Computed values

* RuAuAg2 (Pmm2): optB88-vdW volume per atom 16.8 A^3/atom
* K3NaW2O6 (P-3): r2SCAN volume per atom 20.4 A^3/atom
* hafnium(IV) sulfide (Fd-3m): PBEsol volume per atom 22.0 A^3/atom
* GeSi2 (I-4m2), +0.5% isotropic strain within the (001) plane: SCAN volume per atom 21.0 A^3/atom
* La2Ba2CuO6 (I4/mmm): PBE volume per atom 17.5 A^3/atom
* PbZnSe2 (P3m1): LDA volume per atom 28.0 A^3/atom
* Ag9InSnSb (P4mm), +1.6% [110] uniaxial strain: SevenNet-l3i5 (machine-learned potential) volume per atom 19.6 A^3/atom
* trigonal Cs3Sb2Br9 (P-3m1), +1% uniaxial strain along [1-100]: PBE volume per atom 41.1 A^3/atom [measured: unstrained Cs3Sb2Br9 (P-3m1): volume = 37.80 Å³/atom (diffraction)]
* nickel trialuminide (R-3m), +0.75% isotropic strain within the (0001) plane: EAM (force field) volume per atom 14.3 A^3/atom
* rocksalt cadmium(II) telluride: PET-OMat-S (machine-learned potential) volume per atom 28.9 A^3/atom [measured: CdTe (F-43m): volume = 34.01 Å³/atom (diffraction)]
* TiVGe4 (F222): PET-OMat-S (machine-learned potential) volume per atom 15.5 A^3/atom
* rock-salt LaTe (Fm-3m): PBEsol volume per atom 32.6 A^3/atom [measured: volume = 33.32 Å³/atom (diffraction)]